compound; space group; system; expt.; functional; remark; result
CoCu3Al3; R3m; -; -; DFT (PBEsol); -; "DOS near EF (about ±0.2 eV) 0.471 states/eV per atom; spin polarisation near the Fermi level -18.17 %; largest single-site spin moment (m_max) 0.680 μB"
2H-NbSe2; -; -; -; r2SCAN+D3(BJ); -; DOS near EF (about ±0.2 eV) 0.927 states/eV per atom
Fe3CoNi8; Cmmm; biaxially strained by +1% in the (001) plane; -; r2SCAN+rVV10; -; "DOS near EF (about ±0.4 eV) 0.527 states/eV per atom; spin polarisation near the Fermi level -47.26 %; largest single-site spin moment (m_max) 3.131 μB"
Sc3RhPd2Ga3; P-62m; -; -; LAK; doubtful: it includes the strain energy of another functional's geometry; formation enthalpy -0.82 eV per atom
NiCu2Sn4; C2/m; -; -; hybrid DFT (HSE06); -; Debye characteristic temperature from elastic data 281.1 K
enargite-type Cu3PSe4; -; biaxially strained by -2% in the (001) plane; unstrained Cu3PSe4 (Pmn21): band gap = 1.35 eV (optical band gap); DFT (r2SCAN); -; theoretical smallest direct gap 0.487 eV
Fe3In; P63/mmc; -; -; SevenNet-0 (machine-learned potential); without LO-TO splitting; highest-frequency Γ mode without LO–TO splitting 217 cm⁻¹
PbTi4O9; C2; -; -; MACE-MPA-0 (machine-learned potential); without LO-TO splitting; highest-frequency Γ mode without LO–TO splitting 791 cm⁻¹
ZnSnF6; R-3; -; volume = 13.55 Å³/atom (diffraction); DFT (PBEsol); -; mean atomic volume 13.5 Å3/atom
MoNb2WSe8; Pmm2; -; -; rVV10; -; mean atomic volume 22.1 Å3/atom
C2N4O4Se3; C2/c; -; -; rVV10; -; hole conductivity effective mass (directional harmonic mean) 2.256 m_e
As3Al5N7P; P3m1; -; -; PET-OMAD-S (machine-learned potential); -; formation enthalpy -0.54 eV per atom
MnSn4; Fmmm; -; -; DFT (PBEsol); -; net magnetization 0.00 μ_B/atom
Li2SiWO6; R3; -; -; PET-OMat-S (machine-learned potential); -; lowest zone-centre optic mode frequency (negative when imaginary) 136.7 cm⁻¹
UCo2Si2; Fmmm; -; -; PBEsol+SOC; -; "DOS near EF (about ±0.4 eV) 1.567 states/eV per atom; largest single-site spin moment (m_max) 0.990 μB; largest absolute orbital contribution to an atom's magnetic moment 1.447 μB"
B2PAs; I-42d; -; -; Hartree-Fock; -; theoretical band-gap energy 7.62 eV